HSE06@PBE predicts that orthorhombic ordered In₀.₇₅Ga₀.₂₅P (Pmm2) ((001) plane strained biaxially by +3%) has a computed energy band gap of 1.21 eV. Experiment gives In0.75Ga0.25P (P63mc) a band gap of 1.6 eV (nanostructure, 10 K, photoluminescence assigned to band-to-band emission).

r2SCAN predicts that cubic SrZrO3 (Pm-3m) has a computed energy band gap of 3.98 eV.

r2SCAN predicts that beta-Si₃N₄ has a computed energy band gap of 4.99 eV. When Si3N4 (amorphous) is measured, the band gap is 5.0 eV (stoichiometric).

PBEsol predicts that HFeS2 (Cmcm) (at 6 GPa) (remark: doubtful) has a computed energy band gap of 0.00 eV.

LDA gives diamond (C) a computed energy band gap of 4.18 eV. As measured, it has a band gap of 5.5 eV (diamond, 300 K).

GW (G₀W₀@PBE) gives tetragonal ordered Hf₀.₅Zr₀.₅O₂ (P-4m2) ((100) plane strained biaxially by +3%) a computed energy band gap of 5.85 eV.

HSE06@PBE predicts that rhombohedral MgZnGe₂O₆ (R3) ((0001) plane strained biaxially by +4.5%) has a computed energy band gap of 3.85 eV.

TPSS predicts that monoclinic ordered Si₀.₅Ge₀.₁₂₅Sn₀.₃₇₅ (P2) (ε_[010] = +1%, uniaxial) has a computed energy band gap of 0.00 eV.

PBE+D3(BJ) predicts that LiAuS (Fddd) has a computed energy band gap of 1.21 eV.

LDA+U predicts that rhombohedral NaTaN₂ (R-3m) has a computed energy band gap of 0.85 eV.

GW (G₀W₀@PBE) predicts that cubic BaZrO₃ (Pm-3m) (relaxed from R3m) has a computed energy band gap of 4.59 eV. Measurements on it find a band gap of 5.0 eV (perovskite, powder, optical spectroscopy).

PBE0@PBE predicts that CdZnTe2 (P-4m2) (+2.4% biaxial strain in the (110) plane, other dimensions held) has a computed energy band gap of 2.14 eV.

GW (G₀W₀@PBE) predicts that HfSiO4 (Cmmm) (at 1.5 GPa) has a computed energy band gap of 3.78 eV. Measurements on HfSiO4 (amorphous) at ambient pressure find a band gap of 6.0 eV.

PBE gives rhombohedral ordered In₀.₅Ga₀.₅Bi (R-3m) a computed energy band gap of 0.00 eV.

GLLB-SC predicts that a 2D sheet of BiSb₃Se₃Te₃ has a computed energy band gap of 1.21 eV.

HSE06@PBE gives cubic Cs₂SnCl₆ (Fm-3m) a computed energy band gap of 3.89 eV. Experiment gives Cs2SnCl6 (Fm-3m) an optical gap of 4.89 eV (powder, diffuse reflectance).

GW (G₀W₀@PBE) predicts that marcasite FeS₂ (Pnnm) (remark: doubtful: differences from other cells or methods may come from unequal k-meshes, smearings or other settings) has a computed energy band gap of 0.65 eV.

PBEsol predicts that hexagonal close-packed Ru (under an applied pressure of 16 GPa) has a computed energy band gap of 0.00 eV. When Ru (P63/mmc) at ambient pressure is measured, the band gap is 0 eV (a metal, no gap).

HSE06@PBE predicts that a 2D sheet of ordered W₀.₅Mo₀.₅Te₂ (strained +1.6% along both in-plane axes) has a computed energy band gap of 1.53 eV.

PBEsol predicts that trigonal ordered Ti₀.₇₅Hf₁.₂₅C (P3m1) has a computed energy band gap of 0.00 eV.

HSE06 predicts that W3MoSe4Te3S (Pm) (+1.12% shear strain between [100] and [010]) has a computed energy band gap of 1.12 eV.

HSE06 gives monoclinic HfCl₄ (P2/c) a computed energy band gap of 5.23 eV.

PBE gives stannite-type Cu₂MgSnSe₄ a computed energy band gap of 0.00 eV.

r2SCAN predicts that orthorhombic NbTi₂O₆ (C222) has a computed energy band gap of 0.00 eV.